Simulation summary

1. Pt₉Ni₃Mg₄ [#221]: r²SCAN bulk elastic modulus 186 GPa
2. Ir₃NiSi₂ [#115]: r²SCAN bulk elastic modulus 249 GPa
3. Al₅Ge [#65]: r²SCAN bulk elastic modulus 85 GPa
4. BePd₂Ti [#225]: r²SCAN bulk elastic modulus 174 GPa
5. AuLa₂ [#62]: GGA-PBEsol bulk elastic modulus 47 GPa
6. SnY₂Te [#166]: r²SCAN bulk elastic modulus 56 GPa
7. Mo₃Ta₂Mg₂N₈ [#36]: GGA-PBEsol bulk elastic modulus 268 GPa
8. La6Cu7GaO14 [R-3]: GGA-PBEsol bulk elastic modulus 111 GPa
9. CsSc2S3 [P-3m1]: DFT-LDA bulk elastic modulus 70 GPa
10. YSr₂S₃ [#164]: r²SCAN+rVV10 bulk elastic modulus 69 GPa
11. Al₆CsO₂N₅ [#121]: r²SCAN+rVV10 bulk elastic modulus 53 GPa
12. InSbO2F4 [P21/c]: r²SCAN+rVV10 bulk elastic modulus 65 GPa
13. SrZn3Al2 [Cmmm]: r²SCAN bulk elastic modulus 66 GPa
14. Nb₆Si₂O₁₁ [#164]: r²SCAN bulk elastic modulus 224 GPa
15. Cu₃₁GdO₄₈ [#146]: r²SCAN+U bulk elastic modulus 194 GPa
16. Co₄FeMn₃ [#123]: r²SCAN bulk elastic modulus 205 GPa
17. MoW₂Te₄ [#2]: r²SCAN+rVV10 bulk elastic modulus 43 GPa
18. alpha-Y₂Si₂O₇ [#2]: r²SCAN bulk elastic modulus 137 GPa; vs measured: Y2Si2O7 (γ, P21/c): bulk modulus = 112 GPa (ceramic)
19. Mg₉CaSi₁₀As₂₀ [#4]: r²SCAN bulk elastic modulus 63 GPa
20. WYC₂ [#62]: r²SCAN bulk elastic modulus 215 GPa
21. In₄Pd₂₅V₃ [#225]: r²SCAN bulk elastic modulus 171 GPa
22. chalcostibite CuSbS2 [Pnma]: r²SCAN+D4 bulk elastic modulus 54 GPa; vs measured: bulk modulus = 49 GPa (single crystal, synchrotron single-crystal XRD in neon)
23. In₄HgTe₂Se [#10]: r²SCAN+rVV10 bulk elastic modulus 46 GPa
24. K2TaNbO6 [P-1]: r²SCAN bulk elastic modulus 46 GPa
25. Al₂Ti₈SbN₄ [#25]: r²SCAN bulk elastic modulus 147 GPa
26. Si₁₂C₁₁ [#21]: r²SCAN bulk elastic modulus 213 GPa
27. ordered TiSe₁.₅S₀.₅ [#166]: r²SCAN bulk elastic modulus 49 GPa
28. Pb₇La [#225]: r²SCAN bulk elastic modulus 47 GPa
29. NiCu₁₆Ca₇O₃₂ [#3]: r²SCAN+U bulk elastic modulus 131 GPa
30. MgPb₂Cl₆ [#147]: r²SCAN+rVV10 bulk elastic modulus 21 GPa
31. Sn₂Rb₂O₃ [#166]: r²SCAN+rVV10 bulk elastic modulus 33 GPa
32. BiPbBaSbO₆ [#4]: r²SCAN bulk elastic modulus 99 GPa